DFT results

With DFT-PBEsol, we obtain for diiron boride (Fe2B) [I4/mcm] a D(E) averaged from about 0.4 eV below to about 0.4 eV above E_F of 0.867 states/eV per atom, a DOS spin polarization near E_F of -6.17 % and a maximum site-projected spin moment of 1.649 μB. When it is measured, the ordered moment is 1.9 μB (tetragonal CuAl2-type, for Fe).
Calculations on Pb substituting for Li in LiB4Ge [Pmmm] (1 in 4) with DFT-PBE yield a D(E) averaged from about 0.4 eV below to about 0.4 eV above E_F of 0.259 states/eV per atom.
With DFT-PBE, we obtain for the Ga_Co⁰ defect in Ga5CoY [P4/mmm] (28-atom cell) a D(E) averaged from about 0.4 eV below to about 0.4 eV above E_F of 0.391 states/eV per atom.
With DFT (r2SCAN), we obtain for the Fe_Ti defect (site 2 of 2) in HfTi2CN2 [Imm2] (1 in 10) a D(E) averaged from about 0.4 eV below to about 0.4 eV above E_F of 0.323 states/eV per atom, a DOS spin polarization near E_F of -10.04 %, a total spin magnetic moment of the cell of 3.819 μB and a maximum site-projected spin moment of 3.289 μB.
Calculations on a neutral As interstitial in Nb8As3P5 [Cm] (32-atom cell) with DFT (r2SCAN) yield a D(E) averaged from about 0.4 eV below to about 0.4 eV above E_F of 0.376 states/eV per atom.
With DFT-PBEsol, we obtain for Nb3TaP2N2 [Pm] a D(E) averaged from about 0.4 eV below to about 0.4 eV above E_F of 0.407 states/eV per atom.
Calculations on a neutral Nb-on-Ta antisite in TaNb2N3 [P-62m] (36-atom cell) with DFT-PBEsol yield a D(E) averaged from about 0.4 eV below to about 0.4 eV above E_F of 0.105 states/eV per atom.
Calculations on the Zr_Ti defect in VTiBe4 [F-43m] (25% Zr) with RPBE yield a D(E) averaged from about 0.4 eV below to about 0.4 eV above E_F of 0.569 states/eV per atom, a DOS spin polarization near E_F of -36.69 %, a total spin magnetic moment of the cell of 9.265 μB and a maximum site-projected spin moment of 1.459 μB.
With r2SCAN+rVV10, we obtain for MgCu2-type V2Zr a D(E) averaged from about 0.4 eV below to about 0.4 eV above E_F of 1.907 states/eV per atom.
With DFT-PBEsol, we obtain for the Mo_Ti⁰ defect in MoNbTiSi6 [P2] (36-atom cell) a D(E) averaged from about 0.4 eV below to about 0.4 eV above E_F of 0.329 states/eV per atom.
With PW91, we obtain for Li3Hg [Fm-3m] a D(E) averaged from about 0.4 eV below to about 0.4 eV above E_F of 0.411 states/eV per atom.
With r2SCAN+rVV10, we obtain for the Cd_In defect in In2Hg [I4/mmm] (25% Cd) a D(E) averaged from about 0.4 eV below to about 0.4 eV above E_F of 0.372 states/eV per atom.
Calculations on In2Au [Fm-3m] with DFT-PBEsol yield a D(E) averaged from about 0.4 eV below to about 0.4 eV above E_F of 0.320 states/eV per atom.
Calculations on the V_Si⁰ defect in FeLaSi [P4/nmm] (24-atom cell) with DFT-PBE yield a D(E) averaged from about 0.4 eV below to about 0.4 eV above E_F of 1.080 states/eV per atom, a DOS spin polarization near E_F of -4.98 %, a total spin magnetic moment of the cell of 0.473 μB and a maximum site-projected spin moment of 0.149 μB.
Calculations on Ta2NbN3 [P-62c] with DFT (r2SCAN) yield a D(E) averaged from about 0.4 eV below to about 0.4 eV above E_F of 0.100 states/eV per atom.
Calculations on the Mo_S⁰ defect (site 2 of 4) in MoWNb2S8 [Pmm2] (24-atom cell) with rev-vdW-DF2 yield a D(E) averaged from about 0.4 eV below to about 0.4 eV above E_F of 0.460 states/eV per atom.
Calculations on the P_Se defect (next to 1 Pd and 2 Pt) in PdPtSe4 [P2/m] (1 in 16) with DFT (LDA) yield a D(E) averaged from about 0.4 eV below to about 0.4 eV above E_F of 0.334 states/eV per atom.
With DFT-PBE, we obtain for rhenium trioxide (ReO3) [P6_322] (under +1.5% of biaxial strain in the (0001) plane) (remark: doubtful: the average over energy may be far from the value at the Fermi level itself, and can even change the other way) a D(E) averaged from about 0.4 eV below to about 0.4 eV above E_F of 0.262 states/eV per atom.
Calculations on FeMnRu2La4Si4 [I-42m] with DFT-PBE yield a D(E) averaged from about 0.4 eV below to about 0.4 eV above E_F of 0.830 states/eV per atom, a DOS spin polarization near E_F of -21.77 %, a maximum site-projected spin moment of 2.289 μB and an enthalpy of mixing ΔH_mix from the P-4m2 end members La2RuFeSi2 and La2RuMnSi2 of 3.435 meV atom⁻¹.
Calculations on TaTiSr2O6 [I4/m] with DFT-PBEsol yield a D(E) averaged from about 0.4 eV below to about 0.4 eV above E_F of 0.210 states/eV per atom.
With DFT (r2SCAN), we obtain for the Sn_Al defect (site 4 of 5) in Al5Cu2Rh5Nb2 [P4mm] (20% Sn) (remark: doubtful: the average over energy may be far from the value at the Fermi level itself, and can even change the other way) a D(E) averaged from about 0.4 eV below to about 0.4 eV above E_F of 0.428 states/eV per atom.
With DFT (LDA), we obtain for the N_C defect in Ti3C2F [P-4m2] (12.5% N) a D(E) averaged from about 0.4 eV below to about 0.4 eV above E_F of 0.716 states/eV per atom.
Calculations on the Ga_Si defect in C54-titanium disilicide (4.17% Ga) with WC yield a D(E) averaged from about 0.4 eV below to about 0.4 eV above E_F of 0.380 states/eV per atom.
Calculations on the V_Pb⁰ defect in PbMgLi2 [Fm-3m] (32-atom cell) with PBEsol+D3(BJ) (remark: doubtful) yield a D(E) averaged from about 0.4 eV below to about 0.4 eV above E_F of 0.260 states/eV per atom.